Calculated properties

| Compound | Space group | Case | Functional | Result | lab value |
|---|---|---|---|---|---|
| Mg3HgO4 | Cmmm | -2.25% biaxial strain in the (100) plane | DFT (PBE) | lattice constant a 6.489 Å; lattice constant b 8.702 Å; lattice constant c 3.067 Å; density 6.471 g/cm³; mean distance to the nearest neighbour 2.127 Å; shortest distance from O to its first shell of neighbours 2.070 Å | - |
| CdZnS2 | Pm | +0.75% biaxial strain in the (001) plane | DFT (PBEsol) | lattice constant a 6.911 Å; lattice constant b 3.969 Å; lattice constant c 13.10 Å; density 4.541 g/cm³; mean distance to the nearest neighbour 2.385 Å; shortest distance from Cd to its first shell of neighbours 2.475 Å | - |
| La$_2$NiSnO$_6$ | Fm$\bar{3}$m | at a pressure of 10 GPa | DFT (PBE) | lattice constant a 7.883 Å; density 7.474 g/cm³; mean distance to the nearest neighbour 2.120 Å; mean distance from the Ni site to its 6 nearest neighbours 1.947 Å | - |
| SnSiO4 | I-4 | +1% biaxial strain in the (110) plane | DFT (PBEsol) | lattice constant a 5.267 Å; lattice constant c 7.827 Å; density 3.225 g/cm³; mean distance to the nearest neighbour 1.686 Å; shortest distance from O to its first shell of neighbours 1.635 Å; longest distance from O to its first shell of neighbours 1.636 Å | - |
| ScSbTe$_3$ | Immm | at a pressure of 4 GPa | DFT (PBE) | lattice constant a 4.101 Å; lattice constant b 6.063 Å; lattice constant c 22.89 Å; density 6.412 g/cm³; mean distance to the nearest neighbour 2.925 Å; mean distance from the Sc site to its 6 nearest neighbours 2.968 Å | - |
| Sc$_2$InGaO$_6$ | P$\bar{3}$m1 | - | DFT (LDA) | lattice constant a 3.340 Å; lattice constant c 12.27 Å; density 5.191 g/cm³; mean distance to the nearest neighbour 2.044 Å | - |
| Sb$_2$SeTe$_2$ | R3m | [11$\bar{2}$0] axis strained uniaxially by +2% | r2SCAN+D3(BJ) | lattice constant a 4.197 Å; lattice constant c 29.91 Å; density 6.230 g/cm³; mean distance to the nearest neighbour 2.938 Å; shortest distance from Sb to its first shell of neighbours 2.796 Å; longest distance from Sb to its first shell of neighbours 3.182 Å | - |
| K$_2$TaNbO$_6$ | Pmm2 | - | DFT (PBE) | lattice constant a 4.012 Å; lattice constant b 8.026 Å; lattice constant c 4.105 Å; density 5.628 g/cm³; mean distance to the nearest neighbour 2.119 Å | - |
| SrSnTi$_2$O$_6$ | P4/mmm | at a pressure of 2 GPa | DFT (PBEsol) | lattice constant a 3.888 Å; lattice constant c 7.781 Å; density 5.621 g/cm³; mean distance to the nearest neighbour 2.103 Å; shortest distance from Sr to its first shell of neighbours 2.733 Å; longest distance from Sr to its first shell of neighbours 2.749 Å | - |
| Hf2TaNbC4 | C2/m | -1% biaxial strain in the (001) plane | DFT (PBE) | lattice constant a 10.60 Å; lattice constant b 3.185 Å; lattice constant c 5.605 Å; density 12.10 g/cm³; mean distance to the nearest neighbour 2.247 Å; shortest distance from Ta to its first shell of neighbours 2.230 Å | - |
| epsilon-molybdic anhydride | - | [010] axis strained uniaxially by +0.8% | rVV10 | lattice constant a 3.936 Å; lattice constant b 3.745 Å; lattice constant c 7.204 Å; density 4.629 g/cm³; mean distance to the nearest neighbour 1.780 Å; shortest distance from Mo to its first shell of neighbours 1.692 Å | MoO3 (P21/m): a = 3.954, b = 3.687, c = 7.095 Å (on the paper's own axes); unstrained MoO3 (molybdite, Pnma): density = 4.72 g/cm³ (calculated from X-ray cell) |
| VNbO$_4$ | P2$_1$/c | ferromagnetically ordered | DFT (PBE) | lattice constant a 5.590 Å; lattice constant b 4.743 Å; lattice constant c 5.604 Å; density 5.151 g/cm³; mean distance to the nearest neighbour 1.997 Å; β of the conventional cell 115.6 ° | - |
| AlB$_3$N$_4$ | P$\bar{6}$m2 | - | r2SCAN+D3(BJ) | lattice constant a 2.695 Å; lattice constant c 13.58 Å; density 2.244 g/cm³; mean distance to the nearest neighbour 1.556 Å; shortest distance from B to its first shell of neighbours 1.556 Å; longest distance from B to its first shell of neighbours 1.556 Å | - |
| In$_3$GaSe$_4$ | P3m1 | [0001] axis strained uniaxially by -1% | PBE+D3(BJ) | lattice constant a 3.968 Å; lattice constant c 16.43 Å; density 5.410 g/cm³; mean distance to the nearest neighbour 2.615 Å; shortest distance from Ga to its first shell of neighbours 2.539 Å; longest distance from Ga to its first shell of neighbours 2.622 Å | - |
| ScInSiGeO$_7$ | P1 | +2.4% (001) biaxial strain | DFT (PBEsol) | lattice constant a 4.945 Å; lattice constant b 5.567 Å; lattice constant c 5.346 Å; density 4.500 g/cm³; mean distance to the nearest neighbour 1.766 Å; shortest distance from In to its first shell of neighbours 2.067 Å | - |
| CdNi$_7$O$_8$ | Amm2 | - | PBE+U | lattice constant a 4.277 Å; lattice constant b 6.944 Å; lattice constant c 12.74 Å | - |
| Li$_8$SiGeO$_8$ | Amm2 | - | DFT (PBE) | lattice constant a 6.023 Å; lattice constant b 7.736 Å; lattice constant c 7.372 Å; density 2.748 g/cm³; mean distance to the nearest neighbour 1.823 Å; shortest distance from Ge to its first shell of neighbours 1.780 Å | - |
| MoSeTe | P-6m2 | - | PBE+D3(BJ) | lattice constant a 3.384 Å; lattice constant c 13.21 Å; density 7.672 g/cm³; mean distance to the nearest neighbour 2.625 Å; shortest distance from Se to its first shell of neighbours 2.551 Å; longest distance from Se to its first shell of neighbours 2.551 Å | - |
| FeNiAsBr | P3m1 | - | DFT (PBEsol) | lattice constant a 3.459 Å; lattice constant c 6.171 Å; density 6.994 g/cm³; mean distance to the nearest neighbour 2.431 Å | - |
| Zn$_2$TeSe | P$\bar{6}$m2 | at a pressure of 3 GPa | DFT (PBEsol) | lattice constant a 4.147 Å; lattice constant c 20.69 Å; density 5.452 g/cm³; mean distance to the nearest neighbour 2.445 Å; mean distance from the Zn site to its first shell of neighbours 2.507 Å | - |
| CuBiOTe | P4/nmm | +1% biaxial strain in the (001) plane | DFT (PBE) | lattice constant a 4.101 Å; lattice constant c 9.627 Å; density 8.534 g/cm³; mean distance to the nearest neighbour 2.527 Å; shortest distance from Bi to its first shell of neighbours 2.382 Å; longest distance from Bi to its first shell of neighbours 2.382 Å | unstrained CuBiOTe (P4/nmm): a = 4.035, c = 9.516 Å (polycrystal, X-ray diffraction) |
| silicon monophosphide | - | 2D form | DFT (r2SCAN) | lattice constant a 3.520 Å; lattice constant b 20.47 Å; mean distance to the nearest neighbour 2.262 Å; height between the outermost atoms 4.665 Å; shortest distance from Si to its first shell of neighbours 2.258 Å; longest distance from Si to its first shell of neighbours 2.343 Å | - |
| MoRu$_9$ | P$\bar{6}$m2 | - | DFT (r2SCAN) | lattice constant a 2.715 Å; lattice constant c 21.46 Å; density 12.19 g/cm³; mean distance to the nearest neighbour 2.647 Å; shortest distance from Ru to its first shell of neighbours 2.631 Å; longest distance from Ru to its first shell of neighbours 2.723 Å | - |
| ScBa$_2$Cu$_3$O$_7$ | Pmmm | at a pressure of 8 GPa | DFT (PBEsol) | lattice constant a 3.695 Å; lattice constant b 3.786 Å; lattice constant c 11.11 Å; density 6.645 g/cm³; mean distance to the nearest neighbour 2.024 Å | - |